First-principles data

| Crystal | Space group | System | Theory | Remark | Result | measured |
|---|---|---|---|---|---|---|
| AgS₂Y | R3m | - | HSE06+D3 | - | net spin moment 0.00 μ_B/atom | - |
| MoNb₂ | I4/mmm | - | r²SCAN | - | volume 17.1 Å³/atom | - |
| Ni₂₅Si₉ | P-3 | - | r²SCAN | - | RMS Fermi velocity vF,rms 1.99 10⁵ m/s; plasma frequency ωp along a 2.47 eV; Drude plasma frequency for E ∥ b 2.47 eV; plasma energy along the c direction 2.00 eV | - |
| HgCdSe2 | P-4m2 | interstitial Ag | a hydrogen-like model (on r2SCAN+rVV10's band mass) | a hydrogen-like estimate | depth of the donor charge transition level from the CBM 0.00 eV; min(ET − EV, EC − ET) for the deepest defect level 0.00 eV | - |
| Ca₂₃GeHf₄O₃₂ | Cm | - | r2SCAN0 | - | density ρ 4.27 g/cm^3; energy relative to competing phases 52 meV/atom | - |
| Ag₃Mg₉Sr | C2/m | - | r²SCAN | - | volume 22.3 Å³/atom | - |
| tantalum nickel sulfide | Cmcm | - | r2SCAN+rVV10 | - | volume 19.7 Å³/atom | - |
| BaHfN2 | P4/nmm | - | r2SCAN+rVV10 | - | density ρ 8.05 g/cm^3; energy relative to competing phases -111 meV/atom; atomization energy per atom 6.27 eV per atom | - |
| AlC₂Zr₃ MAX phase | - | neutral Al-site vacancy | r²SCAN | - | M_tot(with vacancy) − M_tot(pristine) 0.00 μB | - |
| NdSb3Se6 | P21/m | start: r²SCAN | GW (G0W0 from r2SCAN) | 4f levels left out | calculated energy band gap 1.22 eV | - |
| Hf24MnGe15 | Imm2 | - | r²SCAN | - | enthalpy of formation -0.70 eV per atom | - |
| Er₃InSe₂ | Immm | (010) surface plane | the study of adsorption in HSE06+D4 (starting from r2SCAN's structures) | - | H adsorption energy (HSE06+D4) -0.45 eV | - |
| In₄La₂Pd₃ | Pnma | - | r²SCAN | - | net spin moment 0.00 μ_B/atom | - |
| ε-Ag₃Sn | - | - | r2SCAN+rVV10 | - | volume 18.4 Å³/atom | volume = 18.49 Å³/atom (diffraction) |
| AgIn₂Na₃ | Fd-3m | - | r²SCAN | - | bulk modulus 25 GPa | - |
| ZnAs | Pbca | - | r²SCAN | - | density ρ 6.00 g/cm^3; energy relative to competing phases 23 meV/atom; atomization energy per atom 2.37 eV per atom | - |
| boron oxide-I | - | - | r²SCAN | - | net spin moment 0.00 μ_B/atom | - |
| InPdSb | F-43m | - | r2SCAN+rVV10 | - | volume 22.3 Å³/atom | - |
| calcium pyrotantalate | P2₁/c | - | r²SCAN | - | enthalpy of formation -3.18 eV per atom | - |
| CrGa₂ | I4/mmm | (110) surface plane | r²SCAN | - | surface energy per unit area 0.69 J/m^2 | - |
| BBaF₂GaO₃ | P6₃/m | - | r²SCAN | - | density ρ 5.08 g/cm^3; energy relative to competing phases -17 meV/atom; atomization energy per atom 5.72 eV per atom | - |
| B₂GeMo₅ | I4/mcm | (213) surface plane | r²SCAN | - | surface energy per unit area 2.66 J/m^2 | - |
| LaZn₁₁ | I4₁/amd | (310) surface plane | r²SCAN | - | surface energy per unit area 1.17 J/m^2 | - |
| scheelite-type barium molybdate | I4₁/a | - | r2SCAN+rVV10 | - | particle elongation (Gibbs–Wulff construction) 1; degree of flatness of the equilibrium particle shape 1.16; fraction of the Wulff shape covered by the predominant {hkl} family 46 %; mean specific surface energy of the Wulff polyhedron 0.64 J/m^2; formation energy at a particle size of 5 nm -2.717 eV per atom; Wulff crystal sphericity 0.934 | - |